Computed values

formula  symmetry  system  theory  calculated smallest direct gap [eV]  lab value
GaScY2N4  #160  keeping the Y2ScInN4 lattice  PBEsol  1.383  -
Al3In2BN6  #8  keeping the Ga2Al3BN6 lattice  PBE0  4.268  -
10H-ZnS  #186  (10-10) in-plane biaxial strain of +1.6%  r2SCAN  2.618  unstrained ZnS (sphalerite, F-43m): band gap = 3.6 eV
GaBP2  #115  (001) in-plane biaxial strain of -1%  GW (G0W0@PBE)  1.529  -
BAs  Fmm2  -  r²SCAN+rVV10  0.850  BAs (F-43m): smallest direct gap = 4.12 eV (298 K, ellipsometry)
GaIn3O6  Pm  +1% uniaxial strain along [100]  HSE06@PBE  2.612  -
Al2Se3  #146  -  HSE06@PBE  2.143  Al2Se3 (defect wurtzite, P63mc): band gap = 3.1 eV (300 K)
NbTaLi2O6  #146  -  PBE0@PBE  6.161  -
Al2AsP  #11  -  PBE  0.440  -
InSc3N4  #11  uniaxially strained by -1.5% along [100]  r2SCAN  1.234  -
TiZrBa2O6  #123  uniaxially strained by -2% along [001]  HSE06  3.844  -
high quartz (SiO2)  -  uniaxially strained by -0.75% along [1-100]  WC  6.421  unstrained SiO2 (P42/mnm): optical gap = 8.75 eV (single crystal, 290 K, optical absorption threshold)
BaPt2S3  P41212  -  HSE06@PBE  2.284  -
Au3RbSe2  #164  (0001) in-plane biaxial strain of +1.2%  PBEsol  1.679  -
AlGaIn2O6  #8  -  HSE06@PBE  3.619  -
CuKSeO6  #149  at p = 12 GPa  HSE06  1.830  -